First-principles data

Ta2NbMo5 (100) (I4/mmm, #139), t_film = 9.0 Å by DFT (PBEsol) → calculated energy gap 0.00 eV
Mg3Ru3Ga2B (P31m, #157), Pb_Mg, 1 in every 9 substituted by DFT (r2SCAN) → cell parameter a 6.845 Å, c-axis lattice parameter 3.129 Å, average nearest-neighbor distance at the 13-coordinate dopant site 2.870 Å, change in average atomic volume 1.992 %
Ti3Al (I4/mmm, #139) by TM → density of states N(E) averaged over approximately EF ± 0.4 eV 1.079 states/eV per atom
Y2In2SeS5 (Cm) by optB88-vdW → hole effective mass (harmonic mean over directions) 0.699 mₑ
GeP (R-3m, #166), atomically thin sheet, thickness 1 layer by r²SCAN+D3(BJ) → CBM depth below vacuum 4.41 eV
Cu3Sc3SiSe8 (P-4, #81) by DFT (PBEsol) → atomic volume 23.9 Å3/atom
V11Ir (C2/m, #12) by HISS+SOC → density of states N(E) averaged over approximately EF ± 0.4 eV 0.920 states/eV per atom
Zr3PdCu2Al3 (P-62m, #189), Au_Cu, 1 in every 12 substituted by hybrid DFT (HSE06) → substitution energy -0.77 eV
Au5Cu (P-62m, #189), neutral V_Cu, Cu-rich limit, 36-atom supercell by N12 (remark: doubtful: it includes the strain energy of another functional's geometry) → E_f 0.85 eV
LiVN2 (I-42d, #122) by DFT (r2SCAN) → cell parameter a 4.635 Å, c-axis lattice parameter 8.372 Å
chalcopyrite AgAlSe2 by hybrid DFT (HSE06) → atomic volume 24.7 Å3/atom [measured: volume = 23.83 Å³/atom (diffraction)]
Ba2AgZn7 (P-4m2, #115), Au_Zn (site 3 of 5), 1 in every 28 substituted by MACE-MPA-0 (machine-learned potential) → substitution energy -0.82 eV